When GeSi5 (space group Imm2, #44) (at 6 gigapascals) is calculated with PET-OMat-S (machine-learned potential) (remark: without LO-TO splitting), the highest-frequency Γ mode without LO–TO splitting is 530 cm^-1.

When hexagonal Lu2O3 is calculated with PBEsol (remark: without LO-TO splitting), the highest-frequency Γ mode without LO–TO splitting is 532 cm^-1. Measurements on Lu2O3 (Ia-3) find a highest zone-centre phonon of 612 cm⁻¹ (Raman).

We ran rigid-ion Morse (force field) on SnSiO4 (space group Cmmm, #65) (remark: without LO-TO splitting) and found that its highest-frequency Γ mode without LO–TO splitting is 939 cm^-1.

When InScN2 (space group P3m1, #156) is calculated with SevenNet-l3i5 (machine-learned potential) (remark: without LO-TO splitting), the highest-frequency Γ mode without LO–TO splitting is 591 cm^-1.

We ran PBEsol on InGaAsSb (space group Pmm2) (-3% biaxial strain in the (001) plane) (remark: without LO-TO splitting) and found that its highest-frequency Γ mode without LO–TO splitting is 234 cm^-1.

When BaAl2ZrO6 (space group R32) (at 2 GPa) is calculated with PET-OMAD-S (machine-learned potential) (remark: without LO-TO splitting), the highest-frequency Γ mode without LO–TO splitting is 755 cm^-1.

When R8 Si is calculated with PET-OMAD-S (machine-learned potential) (remark: without LO-TO splitting), the highest-frequency Γ mode without LO–TO splitting is 487 cm^-1. Experimentally, Si (Fd-3m) has a highest zone-centre phonon of 520 cm⁻¹ (Raman scattering).

We ran PBEsol on LuRu2Si2 (space group I4/mmm) (on the lattice of LaRu2Si2) (remark: without LO-TO splitting) and found that its highest-frequency Γ mode without LO–TO splitting is 366 cm^-1.